Calculated properties

## WNiSrBaO6 [F-43m], ε_[001] = -0.8%, uniaxial
PBEsol+U results
calculated energy band gap: 2.65 eV

## NbLaSr2O6 [P4/mmm]
MACE-MPA-0 (machine-learned potential) results
remark: without LO-TO splitting
top zone-centre optical mode: 741 cm^-1

## Ti2IrNiSi2 [Pmn21], -1.5% biaxial strain in the (100) plane
r²SCAN results
volume per atom: 13.6 Å3/atom

## GeSiN2O [Cm], ε_[010] = +3%, uniaxial
GGA-PBE results
directionally averaged hole effective mass (harmonic mean): 2.342 m0
σ_uniaxial (tensile > 0): 6.439 GPa

## BiSbO4 [P-4m2], at 5 gigapascals
WC results
D(E) averaged from about 0.2 eV below to about 0.2 eV above E_F: 0.185 states/eV per atom

## Al2BiLaO6 [P42/mcm], at 8 gigapascals
GGA-PBEsol results
electron effective mass m*: 0.45 m0

## Sn2TiSiO8 [Cmm2]
MACE-MPA-0 (machine-learned potential) results
volume per atom: 10.8 Å3/atom

## Bi2MoWCl2 [P-6m2]
HSEsol results
magnetic moment per atom: 0.33 Bohr magnetons per atom

## AlScO3 [R3], keeping the GaAlO3 lattice
GGA-PBE results
calculated energy band gap: 4.72 eV

## V2ZrMoSi4 [Pmm2], keeping the HfZrV2Si4 lattice
r²SCAN results
calculated energy band gap: 0.00 eV

## Ni3Pt3Fe2 [Pmm2]
PET-OMat-S (machine-learned potential) results
bulk modulus B_0: 144 GPa

## fcc Sb [Fm-3m]
GGA-PBEsol results
volume per atom: 26.0 Å3/atom
experiment: volume = 24.49 Å³/atom (diffraction)

## In2AgNiPd [P3m1], biaxial ε_∥ = -0.75%, (0001) plane
GGA-PBEsol results
unit-cell parameter a: 4.320 Å
lattice parameter c: 5.429 Å
density: 9.511 g/cm3
avg. NN distance r_NN: 2.628 Å
minimum first-shell distance around Pd: 2.705 Å
distance from Pd to its farthest first-shell neighbor: 2.888 Å

## TaVO5 [P21/m]
r²SCAN results
directionally averaged hole effective mass (harmonic mean): 2.424 m0

## NiPt2CoSi2 [R3m], at 5 gigapascals
r²SCAN results
volume per atom: 13.3 Å3/atom

## HfGeSiO6 [P2]
SevenNet-l3i5 (machine-learned potential) results
ΔH_f: -2.56 eV atom⁻¹